Simulation summary

BaSe [Pm-3m] / LDA / calculated band gap E<sub>g</sub>: 0.99 eV [observed: BaSe (cubic): band gap 3.6 eV (70 K, direct)]
BiGa2AlN4 [Fmm2] / r²SCAN / energy difference ΔE with respect to the I-4 ordered configuration: -7.022 meV atom⁻¹
Ni8AuInSn2 [P3m1] / vdW-DF2 / calculated band gap E<sub>g</sub>: 0.00 eV
Hf<sub>4</sub>Mn [#72], ε<sub>biax</sub> = +0.5% in the (001) plane / r²SCAN / mean density of states in a window of roughly ±0.2 eV centred on E<sub>F</sub>: 1.010 states/eV per atom / spin polarization near E<sub>F</sub>: -2.84 % / largest atomic spin magnetic moment: 1.861 Bohr magnetons
InMgTiCl<sub>6</sub> [#149] / PBEsol+DMFT / largest screened d-shell local moment in the paramagnetic phase: 0.998 Bohr magnetons / highest instantaneous on-site magnetic moment of the d electrons: 1.395 Bohr magnetons
C12H4F4Cl2Se2 [P-1], -1.5% uniaxial strain along [010] / r2SCAN+D3(BJ)+SOC (remark: doubtful) / electron band mass: 2.84 m_0
Nb<sub>2</sub>Mo<sub>5</sub> [#12] / PBEsol / mean density of states in a window of roughly ±0.2 eV centred on E<sub>F</sub>: 0.516 states/eV per atom
Pd3S [Cmcm], +2% biaxial strain in the (010) plane, other dimensions held / HSE06 / mean density of states in a window of roughly ±0.2 eV centred on E<sub>F</sub>: 0.206 states/eV per atom
Fe<sub>5</sub>Si [#65] / r²SCAN (remark: doubtful: it includes the strain energy of another functional's geometry) / formation energy per atom: -0.08 eV per atom
GeIn<sub>2</sub>Te<sub>4</sub> [#119] / LAK (remark: doubtful: it includes the strain energy of another functional's geometry) / formation energy per atom: -0.09 eV per atom
W<sub>2</sub>CoIr [#51] / optPBE-vdW / calculated band gap E<sub>g</sub>: 0.00 eV
Heusler FeCo2Ge [Fm-3m] / EV93 / calculated band gap E<sub>g</sub>: 0.00 eV
Cu4InGaAl2S8 [Amm2], -2% uniaxial strain along [100] / r²SCAN / longest In–X distance (X = first-shell neighbor): 2.463 Å / average transverse strain: 0.622 %
SrCuBi [#129] / PBEsol (remark: without LO-TO splitting) / ω<sub>max</sub>(Γ): 138 cm^-1
BaAl<sub>2</sub>ZrO<sub>6</sub> [#123] / rigid-ion Morse (force field) / elastic stiffness coefficient c<sub>11</sub>: 230.0 GPa / elastic stiffness coefficient c<sub>12</sub>: 232.1 GPa / elastic stiffness coefficient c<sub>13</sub>: 137.8 GPa / elastic stiffness coefficient c<sub>33</sub>: 315.4 GPa / elastic stiffness coefficient c<sub>44</sub>: 106.5 GPa
NiTi [P-3], -1% uniaxial strain along [0001] / MACE-MPA-0 (machine-learned potential) / strain energy: 0.412 meV atom⁻¹ / axial stress under uniaxial loading (tensile positive): -0.980 GPa
LaInSe<sub>2</sub> [#160] / HSE06 / calculated band gap E<sub>g</sub>: 1.71 eV
RaSr<sub>2</sub>PdO<sub>5</sub> [#71], uniaxially strained by -0.8% along [010] / PBEsol / mean atomic volume: 15.2 A^3/atom
alpha-Ti<sub>3</sub>Au / MACE-MPA-0 (machine-learned potential) / mean atomic volume: 16.8 A^3/atom [observed: volume 17.83 Å³/atom (diffraction)]
AlB<sub>2</sub>N<sub>2</sub>P [#44] / HSE06 (remark: doubtful: it includes the strain energy of another functional's geometry) / formation energy per atom: -0.62 eV per atom
LaSO [#64] / PBEsol / cell length a: 13.15 Å / cell length b: 5.868 Å / c-axis lattice parameter: 5.863 Å / density: 5.491 g cm⁻³ / average nearest-neighbor distance: 2.280 Å / shortest O–neighbor distance in the first coordination shell: 2.368 Å [observed: a = 13.215, b = 5.943, c = 5.938 Å (diffraction, on the paper's own axes)]
Ta<sub>2</sub>Mo<sub>2</sub>CN<sub>3</sub> [#156], uniaxially strained by -1% along [0001] / PBEsol / mean atomic volume: 10.3 A^3/atom
Ti<sub>2</sub>VAu [#131] / LDA / mean density of states in a window of roughly ±0.2 eV centred on E<sub>F</sub>: 0.820 states/eV per atom
boron subarsenide (B<sub>6</sub>As) / PBEsol / wavenumber of the lowest-lying optical phonon at the Brillouin zone centre (negative if imaginary): 223.0 cm^-1 / average high-frequency dielectric constant: 7.751 / n<sub>avg</sub> (long-wavelength limit, mean over directions): 2.784 / birefringence (n<sub>e</sub> − n<sub>o</sub>): 0.041
TiAg<sub>3</sub> [#139] / EAM (force field) / K<sub>0</sub>: 108 GPa
HfAu<sub>5</sub>Zn<sub>4</sub> [#123], ε<sub>biax</sub> = -1% in the (001) plane / r²SCAN (remark: doubtful) / strain energy: 1.193 meV atom⁻¹
L10 PdAu / PBEsol / mean atomic volume: 15.7 A^3/atom
In2Al2NSb3 [Pmm2] / PET-OMat-S (machine-learned potential) (remark: without LO-TO splitting) / ω<sub>max</sub>(Γ): 658 cm^-1
SnGe3S2TeSe [Cm], at 1 GPa / PBEsol / longest Se–X distance (X = first-shell neighbor): 2.974 Å / (V − V<sub>0</sub>)/V<sub>0</sub>: -2.059 %
MgCdGe [#216], uniaxial ε_[111] = +2.25%, ε<sub>⊥</sub> = 0 / r2SCAN+D3(BJ)-ATM+SOC / strain energy: 3.762 meV atom⁻¹ / axial stress under uniaxial loading (tensile positive): 2.424 GPa
FrAg2CuTe2 [C2/m] / PBEsol / electron band mass: 0.35 m_0
CSe2 [P42/mnm] / HLE17 / calculated band gap E<sub>g</sub>: 2.78 eV